At the DFT-r2SCAN level, monoclinic Ta2Ni7 (space group C2/m) shows a formation energy per atom of -0.29 eV per atom.
At the DFT-r2SCAN level, the (110) surface of Fe8Co (space group I4/mmm) shows a surface energy σ of 2.57 J m⁻².
At the RPBE level, the (011) surface of MnP-type PdSi (remark: on (011), nearest to Si) shows an activation barrier Ea for dissociating gaseous CO2 on the surface, calculated with the RPBE functional of 0.828 eV.
At the the study of doping limits (r2SCAN+rVV10, against HSE06's band edges) level, Ca5Sn2As6 (space group Pbam) shows a depth of the n-type pinning level below the bottom of the conduction band of -0.35 eV and a p-type Fermi-level pinning energy above the valence-band maximum of -0.49 eV.
According to r2SCAN+rVV10, NiAs-type CoSb has a largest atomic magnetic moment of 0.65 Bohr magnetons, a saturation magnetization of 0.00 T, an absolute DOS spin polarization at EF of 0.00 % and an energy of the lowest non-ferromagnetic order relative to the ferromagnetic state of -10 meV per magnetic atom.
As measured, Bi2Ti4O11 (C2/c) has an optical gap of 3.24 eV (monoclinic, powder, UV-Vis diffuse reflectance). At the DFT-HSE06 level, alpha-Bi2Ti4O11 shows a calculated band gap Eg of 3.65 eV.
According to DFT-r2SCAN, Co3Ga (space group P63/mmc) has a formation energy per atom of -0.01 eV per atom.
At the DFT-r2SCAN level, the (001) surface of Ti3IrO (space group Cmcm) shows a surface energy σ of 2.33 J m⁻².
At the DFT-r2SCAN level, orthorhombic BaCa2Zn2 (space group Cmmm) shows a mean formation energy of a set of vacancies of 1.01 eV.
Measurements on Mg2SiO4 (Pnma) find a bulk modulus of 129.5 GPa (295 K, Voigt-Reuss-Hill average of measured elastic constants). At the r2SCAN+U level, forsterite (Mg2SiO4) shows a compression modulus of 132 GPa.
At the r2SCAN+U level, tetragonal Li2CeMnO4 (space group I-4m2) shows a largest atomic magnetic moment of 4.18 Bohr magnetons, a saturation magnetization of 0.00 T and an energy of the lowest non-ferromagnetic order relative to the ferromagnetic state of -33 meV per magnetic atom.
At the DFT-r2SCAN level, the (10-1) surface of monoclinic BiScSe3 (space group P2_1/m) shows an E_vac − E_VBM of 5.78 eV.
At the DFT-r2SCAN level, the (231) surface of tetragonal PdPt4 (space group I4/m) shows a surface energy σ of 1.83 J m⁻².
At the G₀W₀@r2SCAN level, tetragonal BaO2 (space group I4/mmm) (start: r²SCAN) shows a smallest vertical quasi-particle gap at the G₀W₀ level with an r²SCAN reference of 4.74 eV and a difference between the direct and fundamental band gaps (G0W0 from r2SCAN) of 0.00 eV.
According to RPBE, the (01-11) surface of trigonal Pt2In3 (space group P-3m1) has a non-dissociative O2 adsorption energy with the RPBE functional of -0.44 eV.
At the r2SCAN+rVV10 level, trigonal Ba2ZrN2 (space group P-3m1) shows a formation energy per atom of -1.08 eV per atom.